[GFN1-xTB (tight binding)] Ti3GeO8 (P3m1), +2% biaxial strain in the (11-20) plane: volume = 21 Å³ per atom
[MACE-MPA-0 (machine-learned potential)] BaSrNb2O6 (P4/mmm): volume = 14 Å³ per atom
[GFN1-xTB (tight binding)] Ga3AlP3Sb (P3m1), +3% biaxial strain in the (10-10) plane: volume = 24 Å³ per atom
[PBE] wurtzite HgTe (P63mc): volume = 37 Å³ per atom [lab value: HgTe (F-43m): volume = 33.85 Å³/atom (diffraction)]
[PET-MAD-S 1.6 (machine-learned potential)] InNaO (P4/mmm), +1.5% biaxial strain in the (110) plane: volume = 17 Å³ per atom
[PBEsol] GeNb3C3Sn (Pm): volume = 17 Å³ per atom
[PBE] Nb (Im-3m): volume = 18 Å³ per atom [lab value: volume = 17.98 Å³/atom (diffraction)]
[r2SCAN] RuNiSi4 (R-3m), at 12 GPa: volume = 13 Å³ per atom
[PBE] GeSb (F-43m): volume = 33 Å³ per atom
[r2SCAN] LaCr2B6 (Immm): volume = 10 Å³ per atom
[optB88-vdW] InSbSeTe2 (R3m): volume = 31 Å³ per atom
[PBE] LiMg (R-3m): volume = 21 Å³ per atom
[LDA] Cu2FeSnS4 (I-42m), +4.5% uniaxial strain along [110]: volume = 19 Å³ per atom [lab value: unstrained Cu2FeSnS4 (I-42m): volume = 19.91 Å³/atom (diffraction)]
[PET-MAD-S 1.6 (machine-learned potential)] In2GaP2As (Imm2): volume = 25 Å³ per atom
[LDA] cubic perovskite SrTiO3: volume = 12 Å³ per atom [lab value: volume = 11.91 Å³/atom (diffraction)]
[PBE+D3(BJ)] VSSe (P3m1): volume = 17 Å³ per atom